Calculated properties

DFT (r2SCAN) gives ZrTi2Mo [P4/mmm, #123] an a of 3.233 Å, a unit-cell edge length c of 6.935 Å, a density of 6.481 g/cm^3 and a mean nearest-neighbour distance of 2.790 Å.

rev-vdW-DF2 predicts that BaSrBi4O8 [Cm, #8] has a CBM effective mass of 0.45 mₑ.

r2SCAN+SOC gives Ba2GeTe4 [P21/m] (remark: doubtful: it includes the strain energy of another functional's geometry) a formation enthalpy of -1.24 eV atom⁻¹.

Measurements on LiAlSe2 (Pna21) find a band gap of 3.6 eV (powder, optical band gap). hybrid DFT (HSE06) gives LiAlSe2 [Fdd2, #43] a calculated energy band gap of 4.00 eV.

LAK gives ordered Si0.5Ge0.375Sn0.125 [Cmm2, #35] a calculated direct band gap of 0.628 eV.

BEEF-vdW predicts that NiPt5 [P4/mmm] (remark: doubtful) has a magneto-crystalline anisotropy energy per atom (positive values indicate an easy axis) of -0.063 meV/atom, an E_MCA/V (easy axis positive) of -0.665 MJ/m³ and an orbital magnetic moment μ_L of the most magnetic species of 0.018 Bohr magnetons.

DD-PBE0 predicts that Cs2TlAlCl6 [Fm-3m, #225] (under biaxial strain of +1.5% in the (111) plane, other dimensions fixed) has a calculated energy band gap of 6.14 eV.

optB88-vdW gives Ru2AgNiAl4 [P4mm] a formation enthalpy of -0.53 eV atom⁻¹.

DFT-PBEsol gives UCo2Ge2 [I4/mmm, #139] (+0.8% biaxial strain parallel to (001)) a N(E) within ~0.2 eV of E_F of 1.728 states/eV per atom, a spin polarization near the Fermi level of 67.17 %, a highest spin magnetic moment among all atomic sites of 1.509 Bohr magnetons, a strain energy of 0.688 meV/atom and a direction-averaged in-plane stress σ_ip (positive for tension) of 1.251 GPa.

In the lab, unstrained GeO2 (rutile, P42/mnm) shows a band gap of 4.6 eV. GW (G0W0@PBEsol) predicts that cristobalite-type GeO2 [P41212, #92] (uniaxial strain ∥ [110]: -2.4%) has a calculated direct band gap of 5.989 eV.

DFT-PBEsol predicts that InGa3AsSb3 [Pmm2, #25] has a formation enthalpy of -0.11 eV atom⁻¹.

DFT-PBEsol predicts that NaMgScI6 [P312, #149] has a static ε_r of 9.1.

DFT (LDA) gives Cu4CdHgI8 [Amm2, #38] an atomic volume of 30.3 Å3/atom.

PET-OMat-S (machine-learned potential) gives Mg4CdSe2Te3 [R3m, #160] a VRH shear modulus G of 12.96 GPa, a Young's modulus E in the Hill approximation of 34.84 GPa, a C11 of 57.55 GPa, a C12 of 28.75 GPa, a C13 of 24.24 GPa and a C33 of 66.70 GPa.

DFT-PBEsol gives CoNi12Ag3 [P4/mmm, #123] a formation enthalpy of 0.17 eV atom⁻¹.

PET-MAD-S 1.6 (machine-learned potential) gives In4N3P [Cm, #8] a formation enthalpy of -0.07 eV atom⁻¹.